Computed values

Crystal, Symmetry, Case, Theory, Calculated band gap Eg [eV], experiment
ordered Al0.5In0.5P0.75As0.25, Amm2, -, B3LYP, 2.67, -
platinum disulfide, P-3m1, "2D sheet, 2L", HSEsol, 1.36, "PtS2 (1T layered, P-3m1): band gap = 1.03 eV (few layers, film, 3.8 nm, 77 K, STS)"
AlAs, -, "(110) film, about 8 Å thick", HSE06, 1.81, -
TiNbN2, I41/amd, "(001) surface, 8.6 Å film", optB86b-vdW, 0.00, -
ordered W0.5Mo0.5S1.5Se0.5, Pm, "2D sheet, 1-layer slab", HSEsol, 2.25, -
GeSc2Te4, I-4m2, "(100)-oriented surface, thickness t = 5.8 Å", PBE, 0.69, -
NiTiSi, F-43m, -, LDA, 0.79, -
rhombohedral antimony(III) telluride, R-3m, "2D sheet, 2L", HSEsol, 0.69, bulk Sb2Te3 (R-3m): band gap = 0.3 eV (300 K)
Rh2Ir, P-3m1, -, PBE, 0.00, -
ordered BiAl0.5Ga0.5O3, R3, -, HSE06, 4.21, -
B2AlN3, I-4m2, -, PBE0@PBE, 5.25, -
B2NAs, C2/m, "(010)-oriented surface, thickness t = 3.9 Å", r²SCAN, 0.00, -
ordered Sn0.2Ge0.8S0.2Te0.8, R3m, -, HSE06, 0.67, -
titanium digermanide, Immm, -, optB86b-vdW, 0.00, "TiGe2 (Fddd): band gap = 0 eV (metallic, no gap)"
wurtzite magnesium selenide, P63mc, -, HSE06@PBE, 3.57, "MgSe (zincblende, F-43m): band gap = 4.0 eV"
ordered Hf0.75Zr0.25Se2, C2/m, -, PBE0@PBE, 1.86, -
Ga6Se3Te2S, -, sheet, HSE06@PBE, 2.80, -
potassium tetrafluoroaluminate, P4/mbm, -, MS2, 7.65, -
SnGe2SeTe2, P3m1, "(11-20)-oriented surface, thickness t = 6.3 Å", PW91, 0.63, -
SiO2, I41/amd, -, HSE06@PBE, 8.38, SiO2 (phase not stated): band gap = 8.95 eV
Ru6LaDyB3C, P-6m2, -, r2SCAN+D3(BJ)-ATM, 0.00, -
zinc germanium nitride, P21/c, -, HSE06@PBE, 2.76, "ZnGeN2 (beta-NaFeO2-type orthorhombic, Pna21): band gap = 3.4 eV (powder, UV-vis diffuse reflectance)"
yttria, -, "(0001) thin film, thickness of about 10 Å, with substitution of the outermost Y by Ga", PBEsol, 3.83, -
Bi2Te3, R-3m, -, GLLB-SC, 0.61, "band gap = 0.15 eV (300 K, optical absorption edge)"
ZrHfN, Cmmm, "(100)-oriented surface, thickness t = 11.2 Å", PBEsol, 0.00, -
ordered CdS0.5Se0.5, R3m, "(11-20)-oriented surface, thickness t = 6.3 Å", HSE06@PBE, 2.47, -
GeBiAsSe4, -, 2D sheet, HSE06, 0.36, -
InSc2N3, Immm, "(010)-oriented surface, thickness t = 9.1 Å", PBE, 1.20, -
ordered WS0.5Se1.5, Pmn21, -, r2SCAN+rVV10, 1.05, -
AgCl, P63mc, "(10-10) surface, 10.9 Å film", PBEsol, 1.50, bulk AgCl (Fm-3m): band gap = 3.2 eV (298 K)
ordered Ba0.5Sr0.5Ti0.5Hf0.5O3, I-4, -, r²SCAN, 3.03, -
ordered AlP0.5Sb0.5, R3m, "(11-20)-oriented surface, thickness t = 4.1 Å", HSE06, 2.55, -